DFT results

formula	space group	case	lab value	theory	remark	result
SmIr₃B₂(0001) surface	P6/mmm	top layer a half-occupied layer of SmB₂, then 3 Ir	-	r2SCAN	-	work function Φ 3.1 eV
LaAt3	Cmcm	-	-	r2SCAN+rVV10	-	calculated monolayer bandgap E$_g$ 2.15 eV; calculated monolayer bandgap with SOC 1.49 eV
Heusler AlTaNi$_2$	-	(1 0 0) facet, top layer a half layer of Ni, then TaAl	-	r2SCAN	-	work function Φ 4.6 eV
BiIn	P6$_3$mc, #186	(10$\bar{1}$0) facet, top layer BiIn, then BiIn	-	r2SCAN+rVV10	-	change in distance of the outermost In atoms from the slab midplane on relaxation -0.68 Å; change in distance of the outermost Bi atoms from the slab midplane on relaxation 0.30 Å
burpalite (ZrCaNa$_2$Si$_2$O$_7$F$_2$)	-	calcium-site lanthanum, in the growth environment that most promotes this defect	-	r2SCAN with HSE06 band edges	further charges may be stable	defect formation energy at mid-gap -0.93 eV
CuB2S4O16	P-1	neutral S vacancy, site 2i at 0.09 0.42 0.75, S-rich	-	r2SCAN	-	unrelaxed formation energy E$_f$ 13.32 eV; change in net magnetic moment -2 Bohr magnetons
HgSn3SbP	P21/m	(100) surface, ending in Hg over Sn and SnSb	-	r2SCAN+rVV10	-	direction-averaged surface stress (tensile positive) -0.1 N/m
alpha-quartz SiO2	P3221	C on O's site next to interstitial Cu	-	r2SCAN	C_O–Cu_i(+3) may not be converged; the host may rearrange around C_O–Cu_i(+3)	E$_{bind}$ (> 0 is attractive) for C$_\text{O}^{+2}$ + Cu$_\text{i}^{+1}$ → (C$_\text{O}$-Cu$_\text{i}$)$^{+3}$ -1.25 eV
BiAgSr	P6$_3$/mmc, #194	(0001) facet, top layer a half layer of Sr, then AgBi	-	r2SCAN+rVV10	-	surface energy σ 0.9 J m-2
Mn$_2$CoO$_6$	P$\bar{3}$1m, #162	-	-	r2SCAN+U+rVV10	-	E$_f$ -1.4 eV atom⁻¹
ScTi2Sn	Cmcm	(110) surface, ending in Sc over Ti	-	r2SCAN	-	work function Φ 3.6 eV
Ca$_3$Si$_2$P$_4$	P2$_1$/c, #14	(1 0 0) facet, top layer Ca (out of CaSi), then a half layer of P, Si, 2 Ca, Si (out of CaSi) and P	-	r2SCAN	-	calculated E$_g$,surf 0.33 eV
MnSeO4·5H2O	P-1	(01-1) surface, ending in H (out of OH2) over H, O, OH (out of O2H), H, O (out of O2H), O, SeH2, OH (out of OH2) and H, from the bulk band edges	-	r2SCAN+U+rVV10	-	electron affinity 2.9 eV
SnMgAsP	I2$_1$2$_1$2$_1$, #24	tin-site antimony, in the growth environment that most promotes this defect	-	r2SCAN+rVV10 with HSE06 band edges	-	defect formation energy at the valence band maximum (q = +1) 0.12 eV; defect formation energy at the valence band maximum (q = 0) 1.44 eV; defect formation energy at the valence band maximum (q = -1) 3.14 eV
PtZnBa$_3$O$_6$	R$\bar{3}$c, #167	oxygen-site vacancy	-	r2SCAN with HSE06 band edges	further charges may be stable	spectral width of the emission at T = 300 K (e⁻ capture, initial q = +1) 0.55 eV
CaSc2TiO6	R3	La on Ca's site	-	r2SCAN with HSE06 band edges	further charges may be stable	zero-phonon line (ZPL) for hole capture at q = 0 4.18 eV; lattice relaxation energy for hole capture by the 0 charge state 0.93 eV; ⟨ħω⟩ (h⁺ capture, initial q = 0) 71 meV; lower limit of the Huang-Rhys parameter for hole capture at q = 0 13.2; classical hole capture barrier (q = 0) 2.83 eV; emission peak energy for radiative hole capture in charge state 0 3.25 eV
diamond cubic Si	-	substitutional zinc paired with a nickel interstitial defect	-	HSE06	-	total spin moment for q = -1 1 Bohr magnetons
monoclinic HfO2	P21/c	interstitial F next to interstitial H	-	HSE06	F_i–H_i can rearrange into a lower defect	metastable acceptor ionization energy (0/−1) 5.57 eV; metastable (0/−1) acceptor level below the conduction band 0.11 eV; metastable (−1/−2) double acceptor level above the valence band 3.32 eV; metastable (−1/−2) double acceptor level below the conduction band 2.37 eV
calcite-type FeBO$_3$	R$\bar{3}$c, #167	-	volume = 8.95 Å³/atom (diffraction)	r2SCAN+U	-	volume per atom 9 A^3/atom
Nd$_2$Te$_3$	Pnma, #62	(1 0 0) facet, top layer Te, then Nd and Te	-	r2SCAN+rVV10	4f levels left out	direction-averaged surface stress (tensile positive) 0.0 N/m
BiTlS$_2$	R$\bar{3}$m, #166	antisite sulfur on the bismuth sublattice	-	r2SCAN+rVV10 with HSE06 band edges	-	unpaired electron count at charge +1 0.00; unpaired electron count at charge 0 1; unpaired electron count at charge -1 0.00
ZrMgN$_2$	I4$_1$/amd, #141	magnesium-site lithium	-	r2SCAN with HSE06 band edges	-	acceptor ionization energy (0/−1) 0.00 eV; (0/−1) acceptor level below the conduction band 1.59 eV
zinc-blende GaAs	F$\bar{4}$3m, #216	arsenic-site tellurium paired with a hydrogen interstitial defect	-	HSE06	-	metastable (+2/+1) double donor level above the valence band 1.01 eV; metastable (+2/+1) double donor level below the conduction band 0.34 eV
Pd$_5$Mg	Cmmm, #65	(0 1 0) facet, top layer 2 Pd, then MgPd	-	r2SCAN	-	change in distance of the outermost Pd atoms from the slab midplane on relaxation -0.04 Å
monoclinic ZrO$_2$	-	zirconium-site lanthanum paired with oxygen-site nitrogen	-	HSE06	the host may rearrange around La_Zr–N_O(+6); La_Zr–N_O(+6) may not be converged; shallow levels aren't counted	max. stable charge state 6 e
β-Sr$_2$SiO$_4$	-	silicon-site phosphorus	-	r2SCAN with HSE06 band edges	further charges may be stable	(+1/−1) transition level above the valence band 5.14 eV; (+1/−1) transition level below the conduction band 1.20 eV
sulvanite NbCu$_3$Te$_4$	-	native niobium interstitial	-	HSE06	-	(+2/+1) double donor level above the valence band 0.22 eV; (+2/+1) double donor level below the conduction band 1.30 eV; (+1/0) donor level above the valence band 1.07 eV; donor ionization energy (+1/0) 0.45 eV; acceptor ionization energy (0/−1) 1.39 eV; (0/−1) acceptor level below the conduction band 0.13 eV
Zr$_x$Ti$_{1-x}$N (x = 0.733)	Fm$\bar{3}$m, #225	random alloy	-	r2SCAN	-	volume per atom 11 A^3/atom
4H-SiC	P63mc	S on C's site next to interstitial O	-	r2SCAN	S_C–O_i(+2) is lower with its parts further apart	E$_{bind}$ (> 0 is attractive) for S$_\text{C}^{+2}$ + O$_\text{i}^{0}$ → (S$_\text{C}$-O$_\text{i}$)$^{+2}$ -0.09 eV
Co3InSnS2	R-3m	In vacancy	-	r2SCAN with HSE06 band edges	-	acceptor ionization energy (0/−1) 0.01 eV; (0/−1) acceptor level below the conduction band 0.71 eV; (−1/−2) double acceptor level above the valence band 0.02 eV; (−1/−2) double acceptor level below the conduction band 0.70 eV; (−2/−3) triple acceptor level above the valence band 0.04 eV; (−2/−3) triple acceptor level below the conduction band 0.67 eV
C15 TaCo2	Fd-3m	dilute Au solute	-	r2SCAN	it replaces Ta; with a chemical potential of -0.41 eV for the replaced atom	enthalpy of solution from the pure element -0.30 eV
full-Heusler AlFeCo$_2$	-	(1 1 0) facet, top layer AlFeCo2, then AlFeCo2	-	r2SCAN	-	local moment on the iron atoms nearest the surface 3.03 Bohr magnetons; local moment on the cobalt atoms nearest the surface 1.61 Bohr magnetons